crystal, symmetry, functional, remark, E_form [eV per atom], experiment
YPd2Si, #62, r2SCAN+SOC, doubtful: it includes the strain energy of another functional's geometry, -1.02, -
Sc4ZnC2Bi, #187, DFT-PBEsol, -, -0.55, -
Ti4InGeC2, P-6m2, SevenNet-0 (machine-learned potential), -, -0.81, -
Cu2ZnSnSeTe3, #8, PET-OMAD-S (machine-learned potential), -, -0.21, -
Mg2Mn2Te3Se, #42, DFT-PBEsol, not the ground state, -0.44, -
GaAl2N2P, P3m1, PET-OMAD-S (machine-learned potential), -, -0.64, -
PtSeTe, #11, DFT-PBEsol, -, -0.40, -
Sr4As2Te, #227, DFT-PBEsol, -, -1.20, -
Ba4Al3InSn4H4, #156, DFT-PBEsol, -, -0.54, -
FeCo5Al6, #65, r2SCAN-L, doubtful: it includes the strain energy of another functional's geometry, -0.57, -
Ni12Sn3Bi, #123, DFT-r2SCAN, -, -0.04, -
Zr3MoAl2N2, #156, DFT (LDA), doubtful: it includes the strain energy of another functional's geometry, -1.11, -
AlIn2Ga3PAs5, #146, DFT-HSE06, -, -0.43, -
ordered In0.2Ga0.8As, #119, SevenNet-l3i5 (machine-learned potential), -, -0.32, -
Y4Se3STe2, #5, DFT-HSE06, -, -2.04, -
CaMgSn2O6, #146, DFT-r2SCAN, -, -2.42, -
Ti7Nb3, #12, PET-OMat-S (machine-learned potential), -, 0.06, -
LaAgZn2, Pnma, BLYP, doubtful: it includes the strain energy of another functional's geometry, -0.34, -
TiZnGa, #187, r2SCAN+SOC, -, -0.39, -
ScAgTe2, #113, DFT-HSE06, -, -0.97, -
Sn4CdHg3Se8, #160, DFT (LDA), doubtful: it includes the strain energy of another functional's geometry, -0.20, -
NiYb, #62, DFT-PBEsol, -, -0.26, formation enthalpy = -56 kJ/mol (direct reaction calorimetry)
Pd10Au2InBi3, Pmmm, DFT-r2SCAN, -, -0.23, -
BaSrPdGa, #160, DFT-r2SCAN, -, -0.56, -